Hf3Zr3SiC2N3 (space group Cm) / PET-OMAD-S (machine-learned potential) / shear modulus (Hill average): 118.3 GPa / Young's modulus (Hill average): 297.0 GPa / Poisson's ratio (Hill average): 0.256 / longitudinal speed of sound in a polycrystal: 6.145 km/s / transverse speed of sound in a polycrystal: 3.522 km/s / elastic Debye temperature: 494.0 K
ordered In₀.₅Ga₀.₅As₀.₃₇₅P₀.₆₂₅ (space group Amm2, orthorhombic) / PET-OMAD-S+D3(BJ) (machine-learned potential) / shear modulus (Hill average): 33.48 GPa / Young's modulus (Hill average): 86.70 GPa / highest zone-centre vibration of the computed cell: 366.0 cm⁻¹ / energy of mixing from InGaAs2 and InGaP2 in the Amm2 structure: 3.121 meV/atom / Poisson's ratio (Hill average): 0.295 / Vickers hardness (empirical estimate): 5.055 GPa
CsNbO3 (space group Pm-3m) / MACE-MPA-0 (machine-learned potential) / shear modulus (Hill average): 100.2 GPa / Young's modulus (Hill average): 248.9 GPa / elastic constant C11: 296.0 GPa / elastic constant C12: 93.40 GPa / elastic constant C44: 99.40 GPa / Poisson's ratio (Hill average): 0.242
Hf₂ZrS₆ (space group C2/m, monoclinic) / PET-OMat-S+D3(BJ) (machine-learned potential) / shear modulus (Hill average): 28.67 GPa / Young's modulus (Hill average): 70.11 GPa
ordered In₀.₅Ga₀.₅Se₀.₅Te₀.₅ (space group P3m1, trigonal) / PET-OMat-S+D3(BJ) (machine-learned potential) / shear modulus (Hill average): 15.29 GPa / Young's modulus (Hill average): 38.77 GPa / elastic constant C11: 65.29 GPa / elastic constant C12: 21.12 GPa / elastic constant C13: 11.38 GPa / elastic constant C33: 41.16 GPa
diamond cubic Si / r2SCAN / shear modulus (Hill average): 69.38 GPa / Young's modulus (Hill average): 168.2 GPa / elastic constant C11: 168.7 GPa / elastic constant C12: 61.79 GPa / elastic constant C44: 82.58 GPa / Poisson's ratio (Hill average): 0.212; vs experiment: shear modulus = 66.6 GPa (isotropic aggregate from single-crystal elastic constants), Young's modulus = 165 GPa (bulk), C11 = 165.7 GPa (single crystal, 293 K, ultrasonic), C12 = 63.9 GPa (diamond cubic, single crystal, 300 K, picosecond acoustics phonon imaging), C44 = 79.6 GPa (diamond, single crystal, pure), Poisson's ratio = 0.279
SnSi₆C₇ (space group R3m, rhombohedral) / GFN1-xTB (tight binding) / shear modulus (Hill average): 126.0 GPa / Young's modulus (Hill average): 312.8 GPa / elastic constant C11: 398.1 GPa / elastic constant C12: 128.2 GPa
ordered Cd₀.₅Zn₀.₅WO₄ (space group P2, monoclinic) / MACE-MPA-0 (machine-learned potential) / shear modulus (Hill average): 39.53 GPa / Young's modulus (Hill average): 106.6 GPa
Pt10AuAlAsP (space group Pmm2) / PET-MAD-S 1.6 (machine-learned potential) / shear modulus (Hill average): 60.57 GPa / Young's modulus (Hill average): 164.6 GPa / highest zone-centre vibration of the computed cell: 307.9 cm⁻¹ / energy of mixing from Pt10AuAlP2 and Pt10AuAlAs2 in the Pmmm structure: 3.250 meV/atom
Au₃Ag₂Cu₇ (space group P4̄m2, tetragonal) / PET-OMat-S (machine-learned potential) / shear modulus (Hill average): 31.95 GPa / Young's modulus (Hill average): 88.49 GPa / elastic constant C11: 148.9 GPa / elastic constant C12: 124.3 GPa / elastic constant C13: 111.3 GPa / elastic constant C33: 162.3 GPa
ordered InAs₀.₈Sb₀.₂ (space group R3m, rhombohedral) / PET-OMAD-S (machine-learned potential) / shear modulus (Hill average): 22.63 GPa / Young's modulus (Hill average): 58.85 GPa / elastic constant C11: 83.68 GPa / elastic constant C12: 33.96 GPa / elastic constant C13: 28.62 GPa / elastic constant C33: 92.12 GPa
ordered Cs₀.₅Rb₀.₅Br₀.₅I₀.₅ (space group I4/mmm, tetragonal) / PET-OMat-S (machine-learned potential) / shear modulus (Hill average): 4.25 GPa / Young's modulus (Hill average): 11.34 GPa / highest zone-centre vibration of the computed cell: 78.50 cm⁻¹ / energy of mixing from Cs2BrI and Rb2BrI in the P4/mmm structure: 5.984 meV/atom / Poisson's ratio (Hill average): 0.335 / longitudinal speed of sound in a polycrystal: 2.066 km/s
Pd₄Ni₂Si₃ (space group Amm2, orthorhombic) / MACE-MPA-0 (machine-learned potential) / shear modulus (Hill average): 57.66 GPa / Young's modulus (Hill average): 155.3 GPa
Au₂CuSn₃ (space group P6̄m2, hexagonal) / MACE-MPA-0 (machine-learned potential) / shear modulus (Hill average): 16.61 GPa / Young's modulus (Hill average): 46.20 GPa / elastic constant C11: 89.13 GPa / elastic constant C12: 67.47 GPa / elastic constant C13: 53.04 GPa / elastic constant C33: 108.2 GPa
ordered Ge₀.₂₅Sn₀.₅Si₀.₂₅O₂ (space group Pmmm, orthorhombic) / SevenNet-0 (machine-learned potential) / shear modulus (Hill average): 107.1 GPa / Young's modulus (Hill average): 276.4 GPa / highest zone-centre vibration of the computed cell: 795.0 cm⁻¹ / energy of mixing from GeSi3O8 and GeSn3O8 in the Pmmm structure: 56.29 meV/atom
Al₂Ga₄Se₃S₃ (space group Cm, monoclinic) / PET-OMat-S+D3(BJ) (machine-learned potential) / shear modulus (Hill average): 19.32 GPa / Young's modulus (Hill average): 48.26 GPa / highest zone-centre vibration of the computed cell: 425.1 cm⁻¹ / Poisson's ratio (Hill average): 0.249
ordered Ta₀.₅Nb₀.₅P (space group Cm, monoclinic) / PBEsol / shear modulus (Hill average): 118.0 GPa / Young's modulus (Hill average): 298.4 GPa / Poisson's ratio (Hill average): 0.265 / longitudinal speed of sound in a polycrystal: 6.403 km/s / transverse speed of sound in a polycrystal: 3.622 km/s / elastic Debye temperature: 481.0 K
YSc₄AlN₆ (space group Cm, monoclinic) / PBE / shear modulus (Hill average): 125.3 GPa / Young's modulus (Hill average): 305.1 GPa / highest zone-centre vibration of the computed cell: 667.9 cm⁻¹ / energy of mixing from YSc5N6 and YAl5N6 in the C2/m structure: 49.03 meV/atom / Poisson's ratio (Hill average): 0.217 / longitudinal speed of sound in a polycrystal: 8.762 km/s
La₂ScInO₆ (space group P2₁/c, monoclinic) / MACE-MPA-0+D3(BJ) (machine-learned potential) / shear modulus (Hill average): 69.92 GPa / Young's modulus (Hill average): 182.7 GPa / highest zone-centre vibration of the computed cell: 613.8 cm⁻¹ / energy of mixing from LaInO3 and LaScO3 in the Pnma structure: -1.553 meV/atom
Au9Cd3Sn2Pb (space group R3) / MACE-MPA-0 (machine-learned potential) / shear modulus (Hill average): 9.84 GPa / Young's modulus (Hill average): 28.18 GPa / highest zone-centre vibration of the computed cell: 130.8 cm⁻¹ / Poisson's ratio (Hill average): 0.432 / longitudinal speed of sound in a polycrystal: 2.553 km/s / transverse speed of sound in a polycrystal: 0.883 km/s
Cd₂HgS₂Te (space group P3m1, trigonal) / Stillinger-Weber (force field) / shear modulus (Hill average): 25.44 GPa / Young's modulus (Hill average): 66.07 GPa / elastic constant C11: 88.35 GPa / elastic constant C12: 37.34 GPa / elastic constant C13: 35.79 GPa / elastic constant C33: 97.72 GPa
TiSiN₂O (space group P2₁, monoclinic) / LDA / shear modulus (Hill average): 45.70 GPa / Young's modulus (Hill average): 119.5 GPa / Poisson's ratio (Hill average): 0.308
Si3Ge5 (space group P-43m) / MACE-MPA-0 (machine-learned potential) / shear modulus (Hill average): 43.35 GPa / Young's modulus (Hill average): 109.3 GPa / energy of mixing from Si and Ge in the Fd-3m structure: 16.77 meV/atom / Poisson's ratio (Hill average): 0.261 / Vickers hardness (empirical estimate): 6.546 GPa / longitudinal speed of sound in a polycrystal: 5.642 km/s
In₂GaSb₂Bi (space group Imm2, orthorhombic) / PET-MAD-S 1.6 (machine-learned potential) / shear modulus (Hill average): 22.14 GPa / Young's modulus (Hill average): 56.18 GPa / Poisson's ratio (Hill average): 0.269 / longitudinal speed of sound in a polycrystal: 3.383 km/s / transverse speed of sound in a polycrystal: 1.903 km/s / elastic Debye temperature: 194.5 K